{"compound": "cubic YPdGe", "space_group": "F-43m", "method": "PET-MAD-S 1.6 (machine-learned potential)", "longitudinal wave velocity of the polycrystalline aggregate [km/s]": 4.416, "aggregate shear-wave velocity V_S [km/s]": 2.118, "elastic Debye temperature θ_D [K]": 253.9}
{"compound": "tetragonal KMnP", "space_group": "P4/nmm", "system": "+3% biaxial strain in the (001) plane", "method": "PET-OMat-S (machine-learned potential)", "remark": "not the ground state", "energy relative to the unstrained structure [meV per atom]": 5.736, "direction-averaged in-plane stress σ_ip (positive for tension) [GPa]": 1.149}
{"compound": "orthorhombic KCNTe", "space_group": "Pbcm", "method": "vdW-DF", "bulk modulus B [GPa]": 14}
{"compound": "Li2BiNbO6", "space_group": "R3", "method": "DFT (PBE)", "conduction-band effective mass [mₑ]": 0.72}
{"compound": "tetragonal LiEu2Sn7", "space_group": "P-4m2", "method": "PBE+U", "maximum atom-resolved spin moment [Bohr magnetons]": 6.760}
{"compound": "hexagonal ZrRu2", "space_group": "P63/mmc", "method": "SCAN", "formation energy per atom [eV/atom]": -0.48}
{"compound": "trigonal InGaPSb", "space_group": "P3m1", "system": "+2% biaxial strain in the (0001) plane", "method": "DFT (PBE)", "strain perpendicular to the (0001) plane [%]": -0.883}
{"compound": "Al2ScIn3N6", "space_group": "C2", "method": "DFT-LDA", "conduction-band effective mass [mₑ]": 0.20}
{"compound": "tetragonal LaYPt4Ge4", "space_group": "P4mm", "method": "PET-MAD-S 1.6 (machine-learned potential)", "min. optical phonon freq. at Γ (imag. as negative) [cm^-1]": 31.64}
{"compound": "hexagonal HfNbC2", "space_group": "P-6m2", "method": "MACE-MPA-0 (machine-learned potential)", "min. optical phonon freq. at Γ (imag. as negative) [cm^-1]": 52.10}
{"compound": "trigonal In2AlGaSSe3", "space_group": "P3m1", "system": "+0.8% uniaxial strain along [1-100]", "method": "PBE+D3(BJ)", "calculated band gap [eV]": 0.58}
{"compound": "GeSiO4", "space_group": "P63", "system": "-3% biaxial strain in the (0001) plane, other dimensions held", "method": "DFT (PBE)", "energy relative to the unstrained structure [meV per atom]": 9.082, "direction-averaged in-plane stress σ_ip (positive for tension) [GPa]": -2.727}
{"compound": "monoclinic Fe3CoB4", "space_group": "Pm", "system": "-2% uniaxial strain along [001]", "method": "r2SCAN meta-GGA", "V/N [Å3/atom]": 7.9}
{"compound": "ZrSi2", "space_group": "I4/mmm", "expt.": "ZrSi2 (Cmcm): volume = 16.79 Å³/atom (diffraction)", "method": "PET-OMAD-S (machine-learned potential)", "V/N [Å3/atom]": 16.1}
{"compound": "trigonal GeSc4Te7", "space_group": "P-3m1", "method": "DFT (PBE)", "directional harmonic mean hole mass ⟨1/m_h*⟩⁻¹ [mₑ]": 0.388}
{"compound": "Ni", "space_group": "Fm-3m", "expt.": "C12 = 147.3 GPa (cubic, single crystal, 298 K), C44 = 125 GPa (single crystal, 300 K), ordered moment = 0.6 μB (for Ni, reduced to saturation at 0 K)", "method": "DFT (PBEsol)", "stiffness matrix element C12 [GPa]": 184.0, "stiffness matrix element C44 [GPa]": 147.5, "maximum atom-resolved spin moment [Bohr magnetons]": 0.616}